First-principles data

Q: What does PET-OMAD, harmonic, on a structure that the potential relaxed and DFT didn't give for c-ZrO2 (remark: without LO-TO splitting)?
A: The highest zone-center phonon is 562 cm-1.
Experimentally, ZrO2 (monoclinic, P21/c) has a highest zone-centre phonon of 757 cm⁻¹ (highest Raman-active mode, Raman spectroscopy).

Q: What does B3LYP give for SmAlO3 perovskite?
A: The volume is 11 Å³/atom.
In experiments on it, the volume is 10.46 Å³/atom (diffraction).